Computed values

We ran HSE06 on Tl$_{2}$Ag$_{2}$SnS$_{4}$ (Ibam, No. 72) and found that its calculated smallest direct band-gap energy E$_{g}$,dir is 2.52 eV.

When CuVO3 (R3c) is calculated with HSE06, the calculated smallest direct band-gap energy E$_{g}$,dir is 1.42 eV.

When Eu3PI3 (Cc) is calculated with r2SCAN+rVV10, the calculated smallest direct band-gap energy E$_{g}$,dir is 0.64 eV.

We ran HSE06 on boron thiophosphate (BPS$_{4}$) (I222, No. 23) and found that its calculated smallest direct band-gap energy E$_{g}$,dir is 3.99 eV, its mass density is 1.66 g/cc and its formation energy with respect to competing phases is -47 meV atom⁻¹. In experiments on BPS4 (alloy, Ibam), the band gap is 3.3 eV (UV-vis-NIR spectroscopy). In experiments on BPS4 (α, orthorhombic, I222), the density is 1.98 g/cm³ (experimental, not X-ray).

When BiAsTeS2 (P21/c) is calculated with HSE06, the calculated smallest direct band-gap energy E$_{g}$,dir is 1.80 eV.

When α-cesium perrhenate is calculated with HSE06, the calculated smallest direct band-gap energy E$_{g}$,dir is 5.70 eV.

When KNaTiO$_{3}$ (C2/c, No. 15) is calculated with HSE06, the calculated smallest direct band-gap energy E$_{g}$,dir is 5.47 eV.

When lithium holmium fluoride (LiHoF$_{4}$) (Cmmm, No. 65) is calculated with r2SCAN+rVV10 (remark: 4f levels left out), the calculated smallest direct band-gap energy E$_{g}$,dir is 7.35 eV.

When K$_{2}$TcH$_{9}$ (R32, No. 155) is calculated with r²SCAN, the calculated smallest direct band-gap energy E$_{g}$,dir is 5.82 eV.

We ran HSEsol on CuAlPN$_{3}$ (C222$_{1}$, No. 20) and found that its calculated smallest direct band-gap energy E$_{g}$,dir is 3.20 eV, its mass density is 4.70 g/cc and its formation energy with respect to competing phases is -10 meV atom⁻¹.

When AgCuIn$_{2}$Se$_{4}$ (I$\bar{4}$, No. 82) is calculated with HSE06, the calculated smallest direct band-gap energy E$_{g}$,dir is 0.82 eV. Measurements on AgCuIn2Se4 (alloy, I-42d) find a band gap of 1.09 eV (film, 300 K, optical transmission).

When Pb$_{2}$ZnF$_{6}$ (Fmm2, No. 42) is calculated with HSE06, the calculated smallest direct band-gap energy E$_{g}$,dir is 6.38 eV, the mass density is 7.39 g/cc and the formation energy with respect to competing phases is 26 meV atom⁻¹.

When Cs2HfCl6 (Fm-3m) is calculated with HSEsol, the calculated smallest direct band-gap energy E$_{g}$,dir is 5.55 eV, the mass density is 3.88 g/cc and the formation energy with respect to competing phases is -68 meV atom⁻¹. In experiments on it, the optical gap is 5.6 eV (powder, photoluminescence excitation maximum of the intrinsic 375 nm emission) and the density is 3.9 g/cm³ (single crystal).

When Cs$_{2}$BaI$_{4}$ (Cc, No. 9) is calculated with HSE06, the calculated smallest direct band-gap energy E$_{g}$,dir is 4.77 eV.

We ran r²SCAN on K3RhO3 (P-1) and found that its calculated smallest direct band-gap energy E$_{g}$,dir is 0.80 eV.

We ran HSE06 on Ag$_{5}$Ge$_{2}$Cl$_{9}$ (P$\bar{1}$, No. 2) and found that its calculated smallest direct band-gap energy E$_{g}$,dir is 2.23 eV.